compound  space group  theory  mean atomic volume [Å³/atom]  experiment
L10 CoNi  -  EAM (force field)  12.0  -
BaCa₇Pb₁₆  Pm  r2SCAN  31.9  -
NbSe  P6̄m2  HSE06  17.3  -
InSn  P6̄m2  PBEsol  26.0  -
RbAuSe  Cmcm  r2SCAN  32.9  volume 31.76 Å³/atom (diffraction)
Pb₃CdS₄  Pm3̄m  BLYP  27.8  -
Hf₄Mn  I4/m  r2SCAN  19.7  -
In₃Bi₃Te₂Se₄  P1  GAM  37.0  -